SrBiCuS3 (Cmcm); AM05; formation energy: -0.9 eV per atom
SnMoS4 (Cm); r2SCAN+rVV10 (remark: doubtful: it includes the strain energy of another functional's geometry); formation energy: -0.5 eV per atom
RbLuAg8Sb4 (C2/m, #12); PET-OMAD-S (machine-learned potential); formation energy: -0.1 eV per atom
TaNb3Co8 (R3m, #160); PBEsol (remark: doubtful: it includes the strain energy of another functional's geometry); formation energy: -0.2 eV per atom
Fe3CoPt3Ni5 (Pmm2, #25); LDA (remark: doubtful: it includes the strain energy of another functional's geometry); formation energy: -0.1 eV per atom
AgPtAu2 (P-6m2, #187); r2SCAN; formation energy: 0.0 eV per atom
Pb5C4Ge (P3m1, #156); r2SCAN+rVV10; formation energy: 1.2 eV per atom
YSc2Al2N5 (I4mm); PET-MAD-S 1.6 (machine-learned potential); formation energy: -1.6 eV per atom
MoReSe4 (Cm, #8); PBE+D3(BJ); formation energy: -0.4 eV per atom
B2 MgAg (Pm-3m, #221); PET-MAD-S 1.6 (machine-learned potential); formation energy: -0.2 eV per atom [experiment: formation enthalpy = -36.9 kJ/mol, or -0.191 eV per atom (at 273 K, by solution calorimetry)]
δ′-NbN (P63/mmc), started as P63/mmc; PBE; formation energy: -1.1 eV per atom [experiment: NbN (phase not stated): formation enthalpy = -237.42 kJ/mol (298 K)]
TiVO3 (R3c, #161); PBE (remark: not the ground state); formation energy: -2.6 eV per atom
Pt2TlZn (P4/mmm, #123); PBEsol; formation energy: -0.2 eV per atom
ScPtAgGa (F-43m, #216); PBEsol; formation energy: -0.6 eV per atom
LiAu2Sb2 (I4/mmm, #139); PET-OMAD-S (machine-learned potential); formation energy: -0.1 eV per atom
WMoO6 (P4/mmm, #123); r2SCAN (remark: doubtful: it includes the strain energy of another functional's geometry); formation energy: -2.1 eV per atom
Mg3WO6 (R-3, #148); WC (remark: doubtful: it includes the strain energy of another functional's geometry); formation energy: -2.6 eV per atom
LiNbS3 (R3c, #161); r2SCAN+D3(BJ)-ATM; formation energy: -1.2 eV per atom
ZrPtP2Br2 (Pm, #6); PET-OMat-S (machine-learned potential) (remark: doubtful: it includes the strain energy of another functional's geometry); formation energy: -0.5 eV per atom
Au2GeS3 (Cc); optB88-vdW; formation energy: -0.2 eV per atom
Li2Al2Se3Te (C2, #5); PET-MAD-S 1.6+D3(BJ) (machine-learned potential); formation energy: -1.2 eV per atom
Sr3Ti2NbO9 (P4/mmm, #123); SevenNet-l3i5 (machine-learned potential); formation energy: -3.0 eV per atom
Zr2RuNiSi2 (R-3m, #166); PBEsol; formation energy: -0.4 eV per atom
Bi8Se3S (P3m1, #156); PBE+D3(BJ); formation energy: -0.2 eV per atom
Mn2AgTe4 (Fd-3m, #227); PBE (remark: doubtful: it includes the strain energy of another functional's geometry); formation energy: -0.1 eV per atom
Mg2SnSiN4 (I-4, #82); SevenNet-0 (machine-learned potential); formation energy: -0.8 eV per atom
Sn4PbGeTe6 (C2/m, #12); PET-OMAD-S (machine-learned potential); formation energy: -0.3 eV per atom
Fe2CO (R-3m), spins ferromagnetic; LDA; formation energy: -0.4 eV per atom
Ca2RuNbO6 (I4/m, #87); PBE; formation energy: -2.4 eV per atom
CsKMnH6 (F-43m, #216); PBE; formation energy: -0.1 eV per atom
GeSi2C3 (P63mc, #186); PBEsol; formation energy: -0.1 eV per atom
cubic potassium hexabromostannate (Fm-3m, #225); LDA; formation energy: -1.5 eV per atom [experiment: K2SnBr6 (phase not stated): formation enthalpy = -1218 kJ/mol (298 K)]